First-principles data

crystal; space group; system; functional; remark; result; lab value
La4O4TeS; Cmmm; (100) biaxial strain, ε = +1.6%; r2SCAN+D4; -; static dielectric constant 45.7; -
TaWS4; P-6m2; -; r2SCAN+SOC; -; density of states within about 0.2 eV of the Fermi level 0.359 states/eV per atom; -
Bi4O2S2TeSe; Cm; -; PBEsol; -; hole mass (harmonic mean over directions) 0.533 m_e; -
K2Li2SSe; P4mm; -; PBEsol; -; "mean electronic relative permittivity 3.932; long-wavelength refractive index (mean over directions) 1.983; birefringence (extraordinary less ordinary index) -0.042"; -
Cu2HgSnS3Te; Cm; -; PBEsol; -; "transverse speed of sound in a polycrystal 1.919 km/s; elastic Debye temperature 226.5 K"; -
K2CuAs; Cmcm; -; optB88-vdW; -; volume 27.8 Å³ per atom; -
Rb2CdGeS4; I-4; -; PBEsol; without LO-TO splitting; highest zone-center phonon 375 cm⁻¹; -
HfPdGa2; P4/mmm; -; N12; -; volume 16.2 Å³ per atom; -
SbInF6; R-3; -; r2SCAN0+SOC; -; calculated smallest direct gap 5.956 eV; -
KSnFI2; P2_1/m; (001) biaxial strain, ε = +3%; SevenNet-l3i5+D3(BJ) (machine-learned potential); doubtful: it relaxed to a cell whose proportions differ from the given one's by over 8%; volume 32.2 Å³ per atom; -
SrMgCuSi2; I-4m2; -; PBEsol; -; "lowest optical phonon at the zone centre (negative if imaginary) 116.1 cm⁻¹; resistivity from phonons at 300 K (in the basal plane) 11.10 μΩ cm; resistivity from phonons at 300 K (along c) 14.25 μΩ cm; electron-phonon coupling constant λ 0.202; electrons' mean free path at 300 K 17.71 nm"; -
Na2PtSe2; Cmc2_1; uniaxial strain ∥ [010]: +2.4%, transverse dimensions constant; PET-MAD-S 1.6 (machine-learned potential); without LO-TO splitting; highest zone-center phonon 221 cm⁻¹; -
CsAuMnTe2; Cmme; constrained to the CsAuHgTe2 lattice; HSE06; without LO-TO splitting; highest zone-center phonon 196 cm⁻¹; -
boron monoselenide; R-3m; under an applied pressure of 1.5 GPa; r2SCAN+rVV10; -; calculated band gap 1.83 eV; -
InAl2PAs2; I-4m2; -; TM; -; formation energy -0.34 eV per atom; -
Pb3Sn3S4Se2; P3m1; uniaxial strain ∥ [0001]: +2%, transverse dimensions constant; HSE06; -; calculated band gap 0.60 eV; -
WAlO4; Cmmm; -; PBEsol; -; volume 9.9 Å³ per atom; WAlO4 (C2/m): volume 9.78 Å³/atom (diffraction)
W2Mo2Si7Ge; I4mm; -; optPBE-vdW; -; volume 14.1 Å³ per atom; -
A15 V3Sn; Pm-3n; (001) biaxial strain, ε = -0.5%; CHGNet 0.3.0 (machine-learned potential); -; "energy relative to the unstrained cell 0.319 meV/atom; mean in-plane stress, positive in tension -0.668 GPa"; -
PdSe2Br2Cl4; P-1; under an applied pressure of 4 GPa; LDA; -; calculated smallest direct gap 1.462 eV; -
Be2Zn2STe3; Pm; -; PBEsol; doubtful; static dielectric constant 9.8; -
aluminum vanadate; F-43m; -; B1WC; -; volume 20.7 Å³ per atom; -
Cu3Sn2S2; R-3m; -; LDA; -; density of states within about 0.2 eV of the Fermi level 0.413 states/eV per atom; -
SrPtAl2; R-3m; -; PET-OMat-S (machine-learned potential); -; bulk modulus 59 GPa; -